DFT results

compound, space group, system, method, remark, calculated energy gap [eV], measured
MgHfIrZn, F-43m, -, r2SCAN-L, -, 0.00, -
Zn2HgAsI3, Pm, -, HSE, -, 1.72, -
KSrTi2O6, P4/mmm, -, HSE, -, 0.00, -
GePb5C2, P3m1, -, HSE, -, 0.00, -
CuAu2NiIn, P3m1, -, r²SCAN, -, 0.00, -
Li2MgC2O6, R-3m, -, evGW0@PBEsol, -, 7.15, -
CaClI, C2/m, "+3% uniaxial strain along [001], other dimensions held", PBEsol+D3, -, 4.05, -
RbNaBe2P2, P4mm, -, GGA-PBEsol, -, 0.85, -
SrCaPb2O6, Pmc2_1, -, HSE, -, 1.56, -
In2Al2NP3, Pmm2, +3% uniaxial strain along [010], vdW-DF-cx, -, 0.21, -
Pb4SSe2Te, P4/mmm, -, HLE17, -, 0.85, -
CdSb2, I4_122, -0.75% biaxial strain in the (110) plane, optB86b-vdW, -, 0.00, -
ordered Ga0.25In0.75As, P-3m1, -, r²SCAN, -, 0.00, "Ga0.25In0.75As (alloy, F-43m): band gap 0.57 eV (12 K, band-to-band photoluminescence peak)"
CuHg2GaTe4, I-4, -, TPSSh, -, 0.37, -
CaLa2GeN, P4/mmm, -, r²SCAN, -, 0.00, -
CsKBi2O5, P1, -, DD-RSH-CAM, -, 3.38, -
HfAu4Zn, Cmmm, -, HSE03, -, 0.00, -
CsNaCdS2, P3m1, -, GGA-PBEsol, -, 1.14, -
vanadium disulfide, P6_3mc, -, HSE06+D3(BJ), not the ground state; doubtful, 0.00, -
RbClF2, R-3m, -, r2SCANh, -, 4.90, -
In2Al, C2/m, -, r²SCAN, -, 0.00, -
barium iron tantalate, Fm-3m, -, evGW@r2SCAN, not the ground state, 3.82, -
SnPt2S4Se2, P3m1, -3% uniaxial strain along [1-100], DD-PBE0, -, 0.76, -
Sr3CaAu2Sb2, P-4m2, -, GGA-PBEsol, -, 0.42, -